Simulation summary

At the HSE06 hybrid DFT level, orthorhombic Y5ScGa2O2 (Amm2, orthorhombic) shows a calculated band gap of 0.0 eV.
According to HSE12, trigonal MgBi2O6 (P-31m, trigonal) has a calculated band gap of 2.5 eV. In the lab, MgBi2O6 (trirutile, P42/mnm) shows a band gap of 1.66 eV (powder, UV-Vis diffuse reflectance).
At the HSE06 hybrid DFT level, cubic AuCu (Pm-3m, cubic) shows a calculated band gap of 0.0 eV.
According to GGA-PBEsol, orthorhombic Y2CoRu2 (Immm, orthorhombic) has a calculated band gap of 0.0 eV.
According to HSE06 hybrid DFT, rhombohedral Ti3Ge2SiN8 (R3m, rhombohedral) (on the lattice of Sn3Ge2SiN8) has a calculated band gap of 0.6 eV.
At the r2SCAN meta-GGA level, tetragonal lithium aluminum selenide (I-42d, tetragonal) shows a calculated band gap of 3.5 eV. Measurements on LiAlSe2 (Pna21) find a band gap of 3.6 eV (powder, optical band gap).
At the HSE06 hybrid DFT level, CaCoNiGe2 (I-4m2) (-1% biaxial strain in the (001) plane) shows a calculated band gap of 0.0 eV.
According to r2SCAN meta-GGA, cobaltite (cobalt sulfarsenide) has a calculated band gap of 1.1 eV. In the lab, CoAsS (Pca21) shows a band gap of 0.5 eV (cobaltite).
At the DD-r²SCANH level, trigonal AlAgMo2O8 (P-3m1, trigonal) (on the lattice of ScAgMo2O8) shows a calculated band gap of 6.5 eV.
At the HSE06 hybrid DFT level, orthorhombic Na2SiSe3 (Cmc21, orthorhombic) (+1% biaxial strain in the (001) plane) shows a calculated band gap of 3.1 eV.
At the HSE06+D3(BJ) level, trigonal Mg2ScAs2 (P-3m1, trigonal) shows a calculated band gap of 0.0 eV.
According to HSE06 hybrid DFT, Cs2Rb2KCuSb2 (R-3m) (+2% biaxial strain in the (10-10) plane) has a calculated band gap of 1.2 eV.
According to r²SCAN+SOC, cubic Sr2TiOsO6 (Fm-3m, cubic) has a calculated band gap of 0.0 eV.
At the r2SCAN meta-GGA level, orthorhombic WMoRu5Ag (Amm2, orthorhombic) (+0.8% biaxial strain in the (001) plane) shows a calculated band gap of 0.0 eV.
According to HSE06 hybrid DFT, CoIn2TiO6 (R3) (+1.5% biaxial strain in the (0001) plane) has a calculated band gap of 2.9 eV.
According to DD-r²SCANH, tetragonal silicon disulfide has a calculated band gap of 5.0 eV.
At the DFT-LDA level, Pt4Ni3PdAu4Al4 (I4mm) (on the lattice of Pt4Ni3PdAu4Ga4) shows a calculated band gap of 0.0 eV.
According to MS1, rhombohedral Ba2SrIn3Ge3H3 (R3, rhombohedral) has a calculated band gap of 0.3 eV.
According to HSE06+D3(BJ), triclinic C16H22O8 (P-1, triclinic) (remark: doubtful: the cell isn't fully relaxed) has a calculated band gap of 4.0 eV.
According to BEEF-vdW, monoclinic CuAu2Sn4 (C2/m, monoclinic) has a calculated band gap of 0.0 eV.
At the optB86b-vdW level, trigonal Ba2MnO3 (P-3m1, trigonal) (at 4 GPa) shows a calculated band gap of 0.5 eV.
At the AM05 level, tetragonal Zr3RuZn2 (P4/mmm, tetragonal) shows a calculated band gap of 0.0 eV.
According to rVV10, monoclinic CH7N7O4 (Pc, monoclinic) (at 4.5 GPa) has a calculated band gap of 1.4 eV.
According to HSE12s, rocksalt mercury selenide (Fm-3m, cubic) (at 6 GPa) has a calculated band gap of 0.0 eV. In experiments on HgSe (F-43m) at ambient pressure, the band gap is 0.0 eV (zero-gap material).